Computed values

[HSE06] zircon-type yttrium vanadate: computed E_gap = 4.50 eV [experiment: band gap = 3.5 eV]
[PBE+D3(BJ)] 2H-lead diiodide (space group P-3m1): E_f = -0.95 eV/atom [experiment: formation enthalpy = -175.5 kJ/mol (standard enthalpy quoted from a thermochemical table)]
[PBEsol] anatase-type iridium dioxide(001) surface, 12.1 Å slab: near-Fermi-level density of states (DOS, window half-width ≈ 0.2 eV) = 0.742 states/eV per atom
[PBE] FeSe (space group P4/nmm), sheet, 1 layer (remark: doubtful): near-Fermi-level density of states (DOS, window half-width ≈ 0.2 eV) = 0.721 states/eV per atom
[r²SCAN] CdSrGeTe4, (100) film, roughly 13 angstroms thick, using the ordered phase's crystallographic axes: VBM depth below vacuum = 5.67 eV
[PBE+D3] rhombohedral In2LuGaO6 (space group R3): E_f = -2.11 eV/atom
[PBE] orthorhombic NbTa2CN2(010) surface (space group Amm2), 13.8 Å slab: mean nearest-neighbor separation = 2.073 Å, z_max − z_min of the slab's atomic positions = 12.90 Å, shortest nearest-neighbor distance = 1.978 Å
[PBE] rhombohedral NbTiC2(11-20) surface (space group R-3m), 6.2 Å slab: E_vac − EF = 3.88 eV